Task: estimate the PBEsol result for CoNi [Pm-3m].
Answer: V/N 10.5 Å^3/atom

Q: What does HSE03 give for MnCo4Ga3 [R-3m] (remark: doubtful)?
A: The V/N is 13.4 Å^3/atom.

Task: estimate the MACE-MPA-0 (machine-learned potential) result for SrCu4Ag [R3m].
Answer: V/N 17.6 Å^3/atom

Task: estimate the r²SCAN+D4 result for In3Ga5P2As6 [R3m] (at 2 GPa).
Answer: V/N 23.3 Å^3/atom

Q: What does PBEsol give for MgCu2GeTe4 [I-42m] (at 6 GPa)?
A: The V/N is 25.4 Å^3/atom.

Q: What does r²SCAN give for AlBN2 [R3m] (+0.75% uniaxial strain along [0001])?
A: The V/N is 8.2 Å^3/atom.

Task: estimate the r²SCAN result for MgCdO2 [R3m].
Answer: V/N 14.0 Å^3/atom

Q: What does vdW-DF3-opt1 give for Ba3Mg2Cu2As4 [P-3m1]?
A: The V/N is 25.4 Å^3/atom.

Q: What does MACE-MPA-0 (machine-learned potential) give for T′-La438?
A: The V/N is 14.4 Å^3/atom.
Measurements on it find a volume of 13.72 Å³/atom (diffraction).

Task: estimate the vdW-DF3-opt1 result for BaSrGe4Sb4 [P2/m].
Answer: V/N 28.8 Å^3/atom

Q: What does PET-OMAD-S+D3(BJ) (machine-learned potential) give for Ti2HgCl4 [C2/m] (at 2 GPa)?
A: The V/N is 20.6 Å^3/atom.

Task: estimate the r²SCAN result for MgZn3Te4 [P-43m] (+1.5% biaxial strain in the (110) plane).
Answer: V/N 30.4 Å^3/atom

Q: What does r²SCAN give for Li2SiS3 [Cmc21] (at 8 GPa)?
A: The V/N is 16.9 Å^3/atom.

Q: What does r²SCAN give for strontium stannate [Cmcm]?
A: The V/N is 13.2 Å^3/atom.
As measured, SrSnO3 (Pnma) has a volume of 13.07 Å³/atom (diffraction).

Task: estimate the PBEsol result for Mg3SOSe [Cc].
Answer: V/N 19.2 Å^3/atom

Task: estimate the HSE12 result for In3GaS3Se3 [R3].
Answer: V/N 22.6 Å^3/atom